| crystal | space group | system | theory | remark | result | observed |
|---|---|---|---|---|---|---|
| RbSeO₄ | P1̄ | - | MACE-MPA-0 (machine-learned potential) | without LO-TO splitting | highest phonon wavenumber at q = 0 (without LO–TO splitting) 844 cm⁻¹ | - |
| ordered Cd₀.₂₅Zn₀.₇₅O | R3m | on the lattice of MgZn3O4 | rMGGAC | - | theoretical band gap 0.55 eV | Cd0.25Zn0.75O (alloy, P63mc): band gap = 2.46 eV (film, near-band-edge luminescence) |
| AcSCl | F4̄3m | - | GGA-PBEsol | - | V/N 28.1 Å3/atom | - |
| Mg₂HgGe | Fm3̄m | - | r2SCAN meta-GGA | - | G_H 21.24 GPa; aggregate Young's modulus Y (VRH) 57.05 GPa; elastic stiffness constant C11 92.27 GPa; elastic stiffness constant C12 44.89 GPa; elastic stiffness constant C44 19.74 GPa; polycrystalline Poisson's ratio ν (Hill average) 0.343 | - |
| Na₃ClBr₂ | P3̄m1 | - | PBEsol+SOC | - | hole effective mass m_h* harmonically averaged over directions 1.044 m_0; G_H 13.01 GPa; aggregate Young's modulus Y (VRH) 32.77 GPa; elastic stiffness constant C11 39.12 GPa; elastic stiffness constant C12 13.28 GPa | - |
| Ga2AlAs3 | P3m1 | - | r2SCAN meta-GGA | without LO-TO splitting | highest phonon wavenumber at q = 0 (without LO–TO splitting) 372 cm⁻¹ | - |
| Sc₂TiGaC | P4/mmm | - | WC | - | lowest q = 0 optical phonon frequency ν_opt (minus sign if imaginary) 114.9 cm⁻¹ | - |
| Pd5ZnAs | P4/mmm | - | r²SCAN+D3(BJ)-ATM | - | density of states within about 0.2 eV of the Fermi energy 0.341 states/eV per atom | - |